With PBEsol, we obtain for the (11-20) surface of MnCoGe in P63/mmc (6.0 Å film) an electronic density of states near the Fermi level (within about 0.2 eV) of 0.915 states/eV per atom and a highest spin magnetic moment among all atomic sites of 2.855 Bohr magnetons.
Calculations on GaPO4 in I-4, tetragonal with PBE (remark: doubtful: it includes the strain energy of another functional's geometry) yield a formation energy of -1.93 eV atom⁻¹. In experiments on GaPO4 (trigonal, P3121), the formation enthalpy is -1413 kJ/mol, or -2.441 eV/atom.
With PBE0, we obtain for the point defect C_{i}× in cubic diamond (C) (32-atom cell) (remark: doubtful) a calculated largest energy gap near the Fermi level of 3.158 eV. Experimentally, undoped C (diamond, Fd-3m) has a band gap of 5.5 eV.
With PBEsol, we obtain for the point defect B_{C} (site 8 of 8) in SiC4 in R3m, rhombohedral (1 in 32) (remark: doubtful: it includes the strain energy of another functional's geometry) a ΔE_sub of 2.13 eV.
With LDA, we obtain for the (110) face of ordered Sc0.5In0.5N in P4/mmm, tetragonal (11.4 Å film) an electron affinity χ of 3.98 eV.
With LDA, we obtain for LiMgPdSn-type MnFeCoSi a unit-cell edge length a of 5.481 Å. In the lab, it shows a = 5.654 Å (300 K, powder X-ray diffraction).
With LDA, we obtain for the (100) face of Li3PS4 in I-42m, tetragonal (5.6 Å film) an electron affinity χ of 3.07 eV.
Calculations on MgCdO2 in P4/mmm with PBEsol yield a K_0 of 142 GPa.